In2Al2N3Sb (No. 156) was studied in r2SCAN+D3(BJ), where its average volume per atom equals 16 Å^3/atom.
GaGe (No. 186) was studied in PBEsol, where its average volume per atom equals 22 Å^3/atom.
NaAgH2O2 (No. 28) (+2.4% isotropic strain within the (010) plane) was studied in PBEsol, where its average volume per atom equals 10 Å^3/atom.
tetragonal strontium hafnium oxide (No. 140) (+3% isotropic strain within the (001) plane) was studied in PBE, where its computed band gap equals 3.9 eV. In experiments on unstrained SrHfO3 (cubic perovskite, Pm-3m), the band gap is 6.1 eV.
Within PBEsol, CdSnSb2 (No. 160) (-3% isotropic strain within the (0001) plane) is found to have a mean density of states in a window of roughly ±0.2 eV centred on EF of 0.225 states/eV per atom, an average Fermi velocity of 5.447 10⁵ m/s, an energy relative to the unstrained structure of 16.65 meV per atom and an average in-plane normal stress (+ tensile, − compressive) of -2.560 GPa.
VPtS2Se2 (No. 156) was studied in rev-vdW-DF2, where its theoretical density equals 6.688 g/cm3, its average nearest-neighbour interatomic distance equals 2.438 Å, its length of lattice vector a equals 3.534 Å, its c equals 10.75 Å and its average V-site bond length (6 nearest neighbors) equals 2.472 Å.
PtFe3 (No. 123) (at the lattice parameters of MnFe3) was studied in PBE, where its net magnetization equals 1.7 μB per atom. Experimentally, unstrained PtFe3 (Cu3Au type, Pm-3m) has a saturation moment per atom of 2.24 μB (0 K, ordered state).
TaNbC2 (P-6) (on the lattice of TaNbN2) was studied in PBE, where its mean density of states in a window of roughly ±0.4 eV centred on EF equals 0.577 states/eV per atom.
Within PBEsol, MnFeNi2 (No. 47) (-2.4% isotropic strain within the (001) plane) is found to have a net magnetization of 0.0 μB per atom.
TaNbSiGe (Pmm2) (at 1.5 GPa) was studied in PBEsol, where its length of lattice vector a equals 3.196 Å, its b-axis lattice constant equals 8.104 Å, its c equals 4.932 Å, its theoretical density equals 9.737 g/cm3, its average nearest-neighbour interatomic distance equals 2.658 Å and its d_min(Si–first shell) equals 2.639 Å.
Sr2CdGeO5 (No. 25) (at the lattice parameters of Ba2CdGeO5) was studied in r2SCAN+rVV10, where its mean density of states in a window of roughly ±0.2 eV centred on EF equals 0.133 states/eV per atom.
GST225 (Ge2Sb2Te5) (No. 2) (P-1 chemical order, 61% hetero-pairs) was studied in PET-MAD-S 1.6 (machine-learned potential), where its average volume per atom equals 32 Å^3/atom.
cubic perovskite potassium metatantalate (+2% isotropic strain within the (001) plane) was studied in PBE0, where its computed direct band gap equals 4.681 eV. As measured, unstrained KTaO3 (Pm-3m) has a smallest direct gap of 4.15 eV (295 K, spectroscopic ellipsometry).
Within PBEsol, VNbO4 (No. 119) is found to have a theoretical density of 4.811 g/cm3, an average nearest-neighbour interatomic distance of 1.969 Å, a length of lattice vector a of 3.856 Å, a c of 9.647 Å and an average V-site bond length (6 nearest neighbors) of 1.988 Å.
Within PBEsol, orthorhombic Ba2SiO4 (Pnma) (at 3 GPa) is found to have a length of lattice vector a of 7.405 Å, a b-axis lattice constant of 5.676 Å, a c of 10.04 Å, a theoretical density of 5.771 g/cm3, an average nearest-neighbour interatomic distance of 1.917 Å and a d_min(O–first shell) of 1.633 Å. As measured, Ba2SiO4 (Pnma) has a = 7.513, b = 5.772, c = 10.225 Å (diffraction, on the paper's own axes). As measured, Ba2SiO4 (Pnma) at ambient pressure has a density of 5.48 g/cm³ (Eu2+-activated phosphor).
LiTmMnO4 (No. 129) was studied in PBE+U, where its length of lattice vector a equals 3.662 Å and its c equals 11.90 Å.
Within PET-OMAD-S (machine-learned potential), GaYN2 (No. 156) is found to have a heat of formation of -0.9 eV/atom.
ordered Hf0.5Ti0.5O2 (No. 115) was studied in PBE, where its average volume per atom equals 11 Å^3/atom.
Pt2CuIn (No. 123) was studied in PET-OMat-S (machine-learned potential), where its average volume per atom equals 16 Å^3/atom.
MgCu4Sn (F-43m) was studied in PBE, where its length of lattice vector a equals 7.095 Å, its theoretical density equals 7.386 g/cm3 and its average nearest-neighbour interatomic distance equals 2.646 Å. As measured, MgCu4Sn (F-43m) has a = 7.044 Å (cubic, ordered Cu2Mg (C15) type, X-ray diffraction).
Within PBEsol, an atomically thin sheet of NbSSe (remark: doubtful) is found to have a vacuum work function of 5.9 eV.
Within SevenNet-0 (machine-learned potential), Pb5SiC2 (No. 156) (-0.75% isotropic strain within the (0001) plane) is found to have an energy relative to the unstrained structure of 0.775 meV per atom and an average in-plane normal stress (+ tensile, − compressive) of -0.696 GPa.
GeSi6C7 (No. 160) (uniaxial [11-20] strain of +0.5%) was studied in PBE, where its average volume per atom equals 11 Å^3/atom.
ordered Ge0.125Si0.875 (No. 215) (-2.25% isotropic strain within the (001) plane) was studied in LDA, where its average volume per atom equals 19 Å^3/atom.